compound  symmetry  experimental value  functional  remark  heat of formation [eV atom⁻¹]
NaScSi2O6  C2/c  -  DFT-PBE  -  -2.88
LaLuO3  P3m1  -  WC  doubtful: it includes the strain energy of another functional's geometry  -3.53
MgHfO3  R32  -  DFT-PBE  doubtful: it includes the strain energy of another functional's geometry  -3.14
SnBi  Pm-3m  -  DFT-PBEsol  doubtful: it includes the strain energy of another functional's geometry  0.07
ScTaO4  Cmc2_1  -  DFT-PBE  doubtful: it includes the strain energy of another functional's geometry  -3.15
Co3Fe  C2/m  -  DFT (LDA)  doubtful: it includes the strain energy of another functional's geometry  0.09
willemite-II Si3N4  -  Si3N4 (P63): formation enthalpy = -828 kJ/mol (powder, 298.15 K, fluorine combustion calorimetry)  DFT (LDA)  doubtful: it includes the strain energy of another functional's geometry  -1.40
Sr2HfPbO6  P4/mmm  -  DFT-r2SCAN  -  -2.71
HfMo2N3  P-3m1  -  DFT-r2SCAN  doubtful: it includes the strain energy of another functional's geometry  -0.83
Sr2RuSnO6  P4/mmm  -  r²SCAN+rVV10  doubtful: it includes the strain energy of another functional's geometry  -2.31
ordered Sn0.5Ge0.5O  Cmc2_1  -  DFT (LDA)  -  -1.22
NbPtS4  P2/m  -  DFT (LDA)  doubtful: it includes the strain energy of another functional's geometry  -0.76
AgHF2  R-3m  -  DFT-PBE  doubtful: it includes the strain energy of another functional's geometry  -1.32
ZrAg5Sn2  Pmm2  -  PET-OMAD-S (machine-learned potential)  doubtful: it relaxed to a cell whose proportions differ from the given one's by over 8%  -0.10
Ba3Ti2SnO9  Cmmm  -  DFT-PBE  -  -2.78
WPt3  I4/mmm  -  DFT-PBE  -  -0.24
Sr2SbNbO6  P4/mmm  -  DFT-PBE  -  -2.38
SnZn4O5  R3m  -  DFT-PBEsol  -  -1.35
NaLaHfTiO6  F-43m  -  DFT-PBE  -  -3.10
Ca2ZrHfO6  R3m  -  DFT-PBE  -  -3.25
Mg3S2Se  Cm  -  PBEsol+D3(BJ)  doubtful: it includes the strain energy of another functional's geometry  -1.39
BaSc2ZrO6  P21/c  -  DFT-PBEsol  -  -3.28
CoFe  Cmmm  -  DFT-r2SCAN  doubtful: it includes the strain energy of another functional's geometry  -0.13
NiCoSi2  P4/mmm  -  PET-OMat-S (machine-learned potential)  -  -0.35